Calculated properties

Pb₃Ge₅ (R3m) / r²SCAN / density: 7.206 g/cm³ / mean distance to the nearest neighbour: 2.628 Å / lattice constant a: 3.926 Å / lattice constant c: 51.00 Å / mean distance from the Pb site to its 4 nearest neighbours: 3.227 Å
Ge₂Si (I4/mmm) / HSEsol / density of states within about 0.2 eV of the Fermi level: 0.363 states/eV per atom / mean Fermi velocity: 13.80 10⁵ m/s
KAlSTe (I2₁2₁2₁), using the AgAlSTe cell parameters / LDA / computed smallest direct gap: 2.281 eV
ScCr2AlO6 (R3), -0.8% uniaxial strain along [0001] / CHGNet 0.3.0 (machine-learned potential) / energy relative to the unstrained cell: 0.354 meV/atom / uniaxial stress, positive in tension: -1.322 GPa
RuIr₂Si₂ (P3̄m1) / PET-OMat-S (machine-learned potential) / bulk modulus: 225 GPa
CoPt₃Ni₄ (C2/m) / r2SCAN+rVV10 (remark: doubtful: it includes the strain energy of another functional's geometry) / formation energy: -0.06 eV per atom
TiTaRe₃ (Fmm2), P = 5 GPa / r2SCAN+rVV10 / computed band gap: 0.00 eV
AlB2-type TiB2 (P6/mmm), +1.2% uniaxial strain along [11-20] / HSE / computed band gap: 0.00 eV; vs lab value: unstrained TiB2 (P6/mmm): band gap = 0 eV (a metal, no gap)
La₃Li₃Sb₄ (I4̄3d) / GW (G0W0 from HSE06) / computed band gap: 0.56 eV
Ag₄AlGa₃Te₈ (C2) / r²SCAN / formation energy: -0.37 eV per atom
MgZnGa (I4mm) / PET-OMat-S (machine-learned potential) (remark: doubtful: it relaxed to a cell whose proportions differ from the given one's by over 8%) / formation energy: -0.04 eV per atom
CaS₂C₂O₆F₆ (R3̄), +2.4% (0001) biaxial strain / r2SCAN+D3(BJ) (remark: doubtful: the pseudopotential, basis or grid may have caused an error) / lattice constant a: 5.366 Å / lattice constant c: 30.73 Å / density: 2.199 g/cm³; vs lab value: unstrained CaS2C2O6F6 (R-3): a = 5.605 Å (synchrotron X-ray powder diffraction)
UFeAl (P6̄2m) / GGA-PBEsol / magnetic moment: 0.20 μB per atom
TiMnFePt (F4̄3m) / rVV10 / computed band gap: 0.00 eV
LaPt (P63/mmc) / GGA-PBEsol / volume: 25.6 Å³ per atom
B₅N₄P (Imm2) / PET-MAD-S 1.6 (machine-learned potential) / shear modulus (Hill average): 285.4 GPa / Young's modulus (Hill average): 651.5 GPa / Poisson's ratio (Hill average): 0.141 / Vickers hardness (empirical estimate): 43.09 GPa / longitudinal speed of sound in a polycrystal: 14.20 km/s / transverse speed of sound in a polycrystal: 9.179 km/s